DFT results

[HSE] SSe₂Sn₂Te (space group C2/m, No. 12): theoretical largest energy gap near the Fermi level = 0.378 eV, theoretical E_LUMO − E_HOMO = 0.378 eV
[DD-r²SCANH] CdS₆Zn₅ (space group R3, No. 146): theoretical largest energy gap near the Fermi level = 3.736 eV, theoretical E_LUMO − E_HOMO = 3.736 eV
[HSE] CdHg5STe5 (space group Cm), neutral Te-on-Hg antisite (site 2 of 5), 36-atom cell: theoretical largest energy gap near the Fermi level = 0.524 eV, theoretical E_LUMO − E_HOMO = 0.524 eV
[HSE] NiC2O4 (space group P21/c), Co substituting for Ni, 1 in 4 (remark: not the ground state): theoretical largest energy gap near the Fermi level = 4.333 eV, theoretical E_LUMO − E_HOMO = 4.333 eV, total magnetization of the cell = 9 μ_B, highest spin moment of any atom = 2.692 μ_B
[LC-ωPBE] thortveitite-type Lu₂O₇Si₂: theoretical largest energy gap near the Fermi level = 12.01 eV, theoretical E_LUMO − E_HOMO = 12.01 eV; vs lab value: optical gap 7.15 eV (10 K, exciton peak in synchrotron VUV luminescence excitation)
[HLE17] Sb₂SnTe₄ (space group R3̄m, No. 166), Y(Sb) defect, 25% Y: theoretical largest energy gap near the Fermi level = 0.554 eV, theoretical E_LUMO − E_HOMO = 0.554 eV
[HSEsol] Rb4HCl3 (space group Cmmm), I substituting for Cl (site 1 of 2), 1 in 12: theoretical largest energy gap near the Fermi level = 4.522 eV, theoretical E_LUMO − E_HOMO = 4.522 eV
[HSE] MgIn2Po4 (space group I-4), Cd substituting for Mg, 1 in 5: theoretical largest energy gap near the Fermi level = 0.917 eV, theoretical E_LUMO − E_HOMO = 0.917 eV
[HSE06+D3(BJ)] In3GaSe2S2 (space group P3m1): theoretical largest energy gap near the Fermi level = 1.415 eV, theoretical E_LUMO − E_HOMO = 1.415 eV
[HSE] Mg3ZnSn2O8 (space group Imm2): theoretical largest energy gap near the Fermi level = 4.192 eV, theoretical E_LUMO − E_HOMO = 4.192 eV
[HSE] vacancy-ordered double perovskite Cs2TeBr6 (space group Fm-3m), I substituting for Br, 1 in 24: theoretical largest energy gap near the Fermi level = 2.615 eV, theoretical E_LUMO − E_HOMO = 2.615 eV; vs lab value: undoped Cs2TeBr6 (Fm-3m): optical gap 2.2 eV (optical)
[HSE] CdCl₆Cs₂Sr (space group Fm3̄m, No. 225), Srᵢ⁰ defect, 30-atom cell (remark: doubtful: the moment doesn't fit the electron count, so bands are partly filled on this k-mesh): theoretical largest energy gap near the Fermi level = 4.447 eV, theoretical E_LUMO − E_HOMO = 0.000 eV, total magnetization of the cell = 1.5 μ_B, highest spin moment of any atom = 0.279 μ_B
[HSE] epsilon-In₂S₃, Cu(In) defect, 1 in 12 (remark: doubtful): theoretical largest energy gap near the Fermi level = 0.873 eV; vs lab value: undoped In2S3 (β, I41/amd): band gap 2.0 eV
[HSE] AsIn₆N₅ (space group Cm, No. 8), V(N)⁰ defect (site 2 of 3), 36-atom cell: theoretical largest energy gap near the Fermi level = 0.688 eV, theoretical E_LUMO − E_HOMO = 0.000 eV
[r²SCAN50] InGa2AlSb4 (space group P-4m2): theoretical largest energy gap near the Fermi level = 2.761 eV, theoretical E_LUMO − E_HOMO = 2.761 eV
[GGA-PBEsol] RbK2Mn2F7 (space group I4/mmm), Al substituting for Mn, 1 in 4 (remark: not the ground state; doubtful: the moment doesn't fit the electron count, so bands are partly filled on this k-mesh): theoretical largest energy gap near the Fermi level = 0.807 eV, theoretical E_LUMO − E_HOMO = 0.000 eV